PBEsol predicts that a sheet of GeSe (+2.4% uniaxial strain along a shortest lattice vector) has an a of 4.033 Å, a cell parameter along the b axis of 3.994 Å, an average distance from each atom to its closest neighbor of 2.500 Å, a separation of the outermost nuclei along the surface normal of 2.651 Å, a shortest Ge nearest-neighbour distance of 2.500 Å and a longest Ge–neighbour distance in the first coordination sphere of 2.996 Å.
PBE gives rhombohedral Y$_{2}$Sc$_{4}$InN$_{7}$ in R3m an a of 3.305 Å, a lattice parameter c of 56.16 Å, a ρ$_{calc}$ of 5.350 g/cm^3 and an average distance from each atom to its closest neighbor of 2.316 Å.
PBEsol predicts that rhombohedral SnGe$_{3}$Te$_{4}$ in R-3m (+2.4% biaxial strain in the (10-10) plane) has an a of 4.208 Å, a lattice parameter c of 42.70 Å, a ρ$_{calc}$ of 6.317 g/cm^3, an average distance from each atom to its closest neighbor of 2.995 Å, a shortest Ge nearest-neighbour distance of 2.972 Å and a longest Ge–neighbour distance in the first coordination sphere of 3.005 Å.
rev-vdW-DF2 predicts that Ge2Au2Te5 in P-3m1 (-0.8% uniaxial strain along [1-100]) has an a of 4.171 Å, a lattice parameter c of 15.25 Å, a ρ$_{calc}$ of 8.462 g/cm^3, an average distance from each atom to its closest neighbor of 2.887 Å, a shortest Te nearest-neighbour distance of 2.830 Å and a longest Te–neighbour distance in the first coordination sphere of 3.213 Å.
LDA gives Cr3MnSi4 in R3 (-1.6% biaxial strain in the (0001) plane) an a of 6.273 Å, a lattice parameter c of 7.846 Å, a ρ$_{calc}$ of 6.024 g/cm^3, an average distance from each atom to its closest neighbor of 2.253 Å, a shortest Cr nearest-neighbour distance of 2.257 Å and a longest Cr–neighbour distance in the first coordination sphere of 2.794 Å.
PBEsol predicts that rhombohedral Li$_{2}$TaNbO$_{6}$ in R3 (at 4.5 GPa) has an a of 5.074 Å, a lattice parameter c of 13.68 Å, a ρ$_{calc}$ of 6.270 g/cm^3, an average distance from each atom to its closest neighbor of 1.918 Å, a shortest Ta nearest-neighbour distance of 1.903 Å and a longest Ta–neighbour distance in the first coordination sphere of 2.065 Å.
PBE predicts that monoclinic InGaSTe in Pm (+2.4% biaxial strain in the (001) plane) has an a of 6.256 Å, a cell parameter along the b axis of 4.191 Å, a lattice parameter c of 9.724 Å, a ρ$_{calc}$ of 4.484 g/cm^3, an average distance from each atom to its closest neighbor of 2.559 Å and a shortest Ga nearest-neighbour distance of 2.390 Å.
PBEsol predicts that orthorhombic ZrPtSi$_{2}$ in Pmn2$_{1}$ has an a of 4.064 Å, a cell parameter along the b axis of 5.750 Å, a lattice parameter c of 5.296 Å, a ρ$_{calc}$ of 9.190 g/cm^3, an average distance from each atom to its closest neighbor of 2.572 Å and a shortest Zr nearest-neighbour distance of 2.755 Å.
PBEsol gives trigonal MgZnO$_{2}$ in P3m1 (-2% biaxial strain in the (0001) plane) an a of 3.198 Å, a lattice parameter c of 15.77 Å, a ρ$_{calc}$ of 4.341 g/cm^3, an average distance from each atom to its closest neighbor of 1.959 Å, a shortest O nearest-neighbour distance of 1.945 Å and a longest O–neighbour distance in the first coordination sphere of 1.976 Å.
PBE gives orthorhombic MnCoF$_{4}$ in Cmm2 an a of 6.831 Å, a cell parameter along the b axis of 6.836 Å, a lattice parameter c of 3.275 Å, a ρ$_{calc}$ of 4.123 g/cm^3, an average distance from each atom to its closest neighbor of 2.063 Å and a shortest Mn nearest-neighbour distance of 2.118 Å.
PBE+U predicts that rhombohedral BaV$_{3}$O$_{6}$ in R3m has an a of 11.68 Å and a lattice parameter c of 2.914 Å.
PBE predicts that orthorhombic Cr$_{4}$Ru$_{3}$CoPb$_{4}$ in Imm2 has an a of 8.587 Å, a cell parameter along the b axis of 8.627 Å and a lattice parameter c of 12.28 Å.
PBEsol gives orthorhombic GaAlN$_{2}$ in Pmn2$_{1}$ (at 4 GPa) an a of 3.127 Å, a cell parameter along the b axis of 5.412 Å, a lattice parameter c of 5.058 Å, a ρ$_{calc}$ of 4.840 g/cm^3, an average distance from each atom to its closest neighbor of 1.890 Å and a shortest N nearest-neighbour distance of 1.874 Å.
r²SCAN predicts that monoclinic In$_{3}$Ga$_{2}$AlN$_{6}$ in Cm has an a of 12.31 Å, a cell parameter along the b axis of 3.336 Å, a lattice parameter c of 7.994 Å, a ρ$_{calc}$ of 6.233 g/cm^3, an average distance from each atom to its closest neighbor of 1.985 Å and a conventional unit cell angle β of 105.0 deg.
PBE+U gives rhombohedral Gd$_{2}$AuGa$_{6}$Si$_{4}$ in R-3m an a of 4.275 Å and a lattice parameter c of 50.64 Å.
PBE gives AlGa3O6 in Cm an a of 12.31 Å, a cell parameter along the b axis of 3.040 Å, a lattice parameter c of 5.839 Å, a ρ$_{calc}$ of 5.204 g/cm^3, an average distance from each atom to its closest neighbor of 1.878 Å and a conventional unit cell angle β of 104.0 deg.
PBE predicts that monoclinic In$_{2}$GaAl$_{2}$Sb$_{5}$ in Cm has an a of 23.44 Å, a cell parameter along the b axis of 4.516 Å, a lattice parameter c of 6.384 Å, a ρ$_{calc}$ of 4.914 g/cm^3, an average distance from each atom to its closest neighbor of 2.729 Å and a conventional unit cell angle β of 105.8 deg.
PBE gives rhombohedral Bi$_{2}$FeAlO$_{6}$ in R3 an a of 5.540 Å, a lattice parameter c of 13.85 Å, a ρ$_{calc}$ of 8.077 g/cm^3, an average distance from each atom to its closest neighbor of 2.005 Å, a shortest O nearest-neighbour distance of 1.896 Å and a longest O–neighbour distance in the first coordination sphere of 2.011 Å.
PBEsol predicts that LaYGa2O6 in R32 has an a of 5.478 Å, a lattice parameter c of 13.09 Å, a ρ$_{calc}$ of 6.784 g/cm^3, an average distance from each atom to its closest neighbor of 2.035 Å, a shortest La nearest-neighbour distance of 2.354 Å and a longest La–neighbour distance in the first coordination sphere of 2.354 Å.
r²SCAN gives tetragonal MgGaAlSe$_{4}$ in I-4 (at 4 GPa) an a of 5.574 Å, a lattice parameter c of 10.58 Å, a ρ$_{calc}$ of 4.414 g/cm^3, an average distance from each atom to its closest neighbor of 2.393 Å, a shortest Ga nearest-neighbour distance of 2.393 Å and a longest Ga–neighbour distance in the first coordination sphere of 2.393 Å.
PBE predicts that In2TeS in R-3m (at 1.5 GPa) has an a of 4.211 Å, a lattice parameter c of 20.42 Å, a ρ$_{calc}$ of 6.184 g/cm^3, an average distance from each atom to its closest neighbor of 2.920 Å, a shortest Te nearest-neighbour distance of 3.074 Å and a longest Te–neighbour distance in the first coordination sphere of 3.074 Å.
r²SCAN gives monoclinic Ge$_{5}$C$_{3}$ in Pm (at 3 GPa) an a of 5.032 Å, a cell parameter along the b axis of 2.769 Å, a lattice parameter c of 8.500 Å, a ρ$_{calc}$ of 6.130 g/cm^3, an average distance from each atom to its closest neighbor of 1.929 Å and an average distance from the Ge site to the atoms in its nearest-neighbour shell of 2.459 Å.
PBE gives cubic Na$_{2}$YAuCl$_{6}$ in Fm-3m (at 6 GPa) an a of 10.13 Å, a ρ$_{calc}$ of 3.479 g/cm^3, an average distance from each atom to its closest neighbor of 2.736 Å, a shortest Cl nearest-neighbour distance of 2.522 Å, a longest Cl–neighbour distance in the first coordination sphere of 2.543 Å and a ΔV/V of -13.62 %.
PBEsol predicts that monoclinic Bi$_{4}$AsO$_{4}$I in C2/m has an a of 12.88 Å, a cell parameter along the b axis of 3.903 Å, a lattice parameter c of 8.102 Å, a ρ$_{calc}$ of 9.348 g/cm^3, an average distance from each atom to its closest neighbor of 2.451 Å and a conventional unit cell angle β of 106.0 deg.
PBE+D3(BJ) predicts that hexagonal WMoS$_{2}$Te$_{2}$ in P-6m2 (-1% uniaxial strain along [0001]) has an a of 3.318 Å, a lattice parameter c of 12.74 Å, a ρ$_{calc}$ of 8.191 g/cm^3, an average distance from each atom to its closest neighbor of 2.570 Å, a shortest W nearest-neighbour distance of 2.701 Å and a longest W–neighbour distance in the first coordination sphere of 2.701 Å.
rev-vdW-DF2 gives monoclinic SnWS$_{4}$ in P2/m an a of 5.561 Å, a cell parameter along the b axis of 3.455 Å, a lattice parameter c of 6.579 Å, a ρ$_{calc}$ of 5.664 g/cm^3, an average distance from each atom to its closest neighbor of 2.446 Å and a conventional unit cell angle β of 92.73 deg.
PBEsol predicts that trigonal Ga$_{3}$SbAs$_{2}$ in P3m1 has an a of 4.114 Å, a lattice parameter c of 10.08 Å, a ρ$_{calc}$ of 5.402 g/cm^3 and an average distance from each atom to its closest neighbor of 2.480 Å.
PBE gives a 2D sheet of SnGeSb$_{4}$Te$_{8}$ (-0.8% uniaxial strain in its plane, at right angles to a shortest lattice vector) an a of 4.316 Å, a cell parameter along the b axis of 7.412 Å, an average distance from each atom to its closest neighbor of 2.993 Å, a separation of the outermost nuclei along the surface normal of 11.38 Å, a shortest Ge nearest-neighbour distance of 2.796 Å and a longest Ge–neighbour distance in the first coordination sphere of 2.838 Å.
PBE gives NiAs-type chromium antimonide (no spin) an a of 4.183 Å, a lattice parameter c of 4.913 Å, a ρ$_{calc}$ of 7.752 g/cm^3 and an average distance from each atom to its closest neighbor of 2.583 Å. Experiment gives CrSb (P63/mmc) a = 4.122, c = 5.469 Å (295 K, powder X-ray diffraction) and a density of 7.11 g/cm³.
r²SCAN predicts that monoclinic Ta$_{2}$Nb$_{3}$TiC$_{6}$ in Pm has an a of 5.452 Å, a cell parameter along the b axis of 3.152 Å, a lattice parameter c of 7.715 Å, a ρ$_{calc}$ of 9.526 g/cm^3, an average distance from each atom to its closest neighbor of 2.208 Å and a conventional unit cell angle β of 90.03 deg.
PBE gives monoclinic Ni$_{2}$Cu$_{3}$Al in Pm (-2.4% biaxial strain in the (001) plane) an a of 4.259 Å, a cell parameter along the b axis of 2.563 Å, a lattice parameter c of 12.82 Å, a ρ$_{calc}$ of 7.952 g/cm^3, an average distance from each atom to its closest neighbor of 2.471 Å and a shortest Ni nearest-neighbour distance of 2.456 Å.
PBEsol predicts that hexagonal Ba$_{5}$Bi$_{3}$ in P6$_{3}$/mcm (-1% uniaxial strain along [1-100]) has an a of 10.10 Å, a lattice parameter c of 7.807 Å, a ρ$_{calc}$ of 6.283 g/cm^3, an average distance from each atom to its closest neighbor of 3.526 Å, a shortest Bi nearest-neighbour distance of 3.466 Å and a longest Bi–neighbour distance in the first coordination sphere of 4.504 Å. Measurements on unstrained Ba5Bi3 (Mn5Si3 type, P63/mcm) find a = 10.13, c = 7.79 Å (X-ray diffraction) and a density of 6.31 g/cm³ (X-ray diffraction).